Computed values

compound & symmetry & system & experiment & theory & remark & result \\
\hline
wolframite-type ScTaO4 & P2/c & C substituting for O (next to 2 Sc and 1 Ta), 1 in 16 & - & SOGGA & - & total spin magnetic moment of the cell 1.999 μ_B; maximum local spin moment 0.689 μ_B \\
orthorhombic MgSe₂Zn & Pmn2₁, No. 31 & (100)-oriented surface, film thickness 4.1 Å & - & HSE06 & - & avg. NN distance r_NN 2.414 angstrom; slab thickness between the outermost nuclei 2.381 angstrom; shortest interatomic contact 2.379 angstrom \\
Y2Ni3AlSi4 & P-4m2 & - & - & PBEsol & - & density of electronic states g(E) within roughly 0.4 eV on either side of the Fermi level 0.317 states/eV per atom \\
K2HfH6 & P-62m & Cs substituting for K, 1 in 12 & - & LMBJ & - & theoretical largest energy gap near the Fermi level 5.414 eV; theoretical highest occupied to lowest unoccupied eigenvalue gap 5.414 eV \\
trigonal Ag₃Al₂GaS₆ & P31m, No. 157 & - & - & HSE06 & - & mean atomic volume 18.5 Å3/atom \\
C15 TaV2 & Fd-3m & Sc substituting for Ta, 25% Sc & - & WC & - & density of electronic states g(E) within roughly 0.4 eV on either side of the Fermi level 1.535 states/eV per atom \\
BaCuGa3 & I4mm & - & - & PBEsol & without LO-TO splitting & highest phonon wavenumber at q = 0 (without LO–TO splitting) 176 cm-1 \\
monoclinic Ba₃CaN₂Sb₂Zn₂ & Pm, No. 6 & - & - & WC & - & mean atomic volume 26.5 Å3/atom \\
LaYAgZn & F-43m & (110) surface, 12.9 Å film & - & PBEsol & - & workfunction 3.15 eV \\
triclinic CNbTa₃ & P1̄, No. 2 & neutral Ta vacancy defect (site 1 of 3), 30-atom host supercell, chemical potentials taken from the elemental phases & - & r2SCAN & - & formation enthalpy 3.50 eV \\
Fr4TlBr5 & I4 & (100) surface, 11.3 Å film & - & PBEsol & - & ionization potential (IP) 5.26 eV \\
monoclinic AsSbSc₁₂Se₁₀ & C2/m, No. 12 & - & - & PET-OMat-S (machine-learned potential) & - & aggregate shear-wave velocity V_S 2.652 km s⁻¹; elastic-constant Debye temperature T_D 319.3 K \\
trigonal Al₁₇NbPt₁₂ & P3̄1m, No. 162 & - & - & r2SCAN & - & unit-cell parameter a 7.363 angstrom; c 10.35 angstrom \\
tetragonal Hf₂Sb₃Sn & P4̄m2, No. 115 & - & - & r2SCAN & - & unit-cell parameter a 4.060 angstrom; c 8.662 angstrom \\
orthorhombic Ag₂AuIn₂ & Fmm2, No. 42 & - & - & PET-OMat-S (machine-learned potential) & - & mean atomic volume 20.7 Å3/atom \\
tetragonal Cu₄Y & I4/mmm, No. 139 & - & - & optB86b-vdW & - & density of electronic states g(E) within roughly 0.2 eV on either side of the Fermi level 0.441 states/eV per atom \\
monoclinic BeO₆V₂ & C2, No. 5 & neutral O vacancy defect (site 1 of 3), 36-atom supercell & - & r2SCAN & doubtful: differences from other cells or methods may come from unequal k-meshes, smearings or other settings & maximum local spin moment 0.754 μ_B \\
tetragonal HfNi₅Sc₄ & P4/mmm, No. 123 & - & - & SOGGA & - & density of electronic states g(E) within roughly 0.2 eV on either side of the Fermi level 0.753 states/eV per atom \\
trigonal H₄Mg₃O₉Si₂ & P31m, No. 157 & isolated sheet, 1-layer-thick film & - & rVV10 & - & cleavage energy E_cl 0.63 J m⁻² \\
monoclinic As₅In₆N & Cm, No. 8 & S-on-As substitution (site 2 of 3), 1 in every 15 substituted & - & r2SCAN & - & unit-cell parameter a 7.225 angstrom; lattice constant b 12.58 angstrom; c 7.201 angstrom; average distance from the dopant site to its 4 nearest neighbors 2.664 angstrom; ΔV/V (per-atom volumes) 0.064 % \\
rhombohedral Al₃C & R3̄m, No. 166 & Ga-on-Al substitution (12-fold site), 1 in every 21 substituted & - & HSEsol & - & density of electronic states g(E) within roughly 0.4 eV on either side of the Fermi level 0.210 states/eV per atom \\
tetragonal Br₂Cl₄Rb₂Zr & I4/m, No. 87 & (101)-oriented surface, film thickness 17.9 Å & bulk Br2Cl4Rb2Zr (alloy, Fm-3m): optical gap = 3.78 eV (optical band gap) & GAM & - & theoretical E_g^dir 3.264 eV \\
orthorhombic BiCu₂K₄Sb & Amm2, No. 38 & - & - & PET-OMAD-S (machine-learned potential) & - & bulk modulus B_0 17 GPa \\
rhombohedral CdGe₂O₆Zn & R3, No. 146 & - & - & HSE06@PBE & - & theoretical band gap 3.00 eV \\